{"compound": "intermetallic CeAl", "space_group": "Cmcm", "method": "r2SCAN meta-GGA", "site moments (Ce) [μB]": 0.99, "experiment": "ordered moment = 1.72 μB (for Ce, by neutron scattering, on a polycrystal)"}
{"compound": "intermetallic Fe6Co", "space_group": "R-3", "method": "r2SCAN meta-GGA", "site moments (Fe) [μB]": 2.79, "site moments (Co) [μB]": 1.99}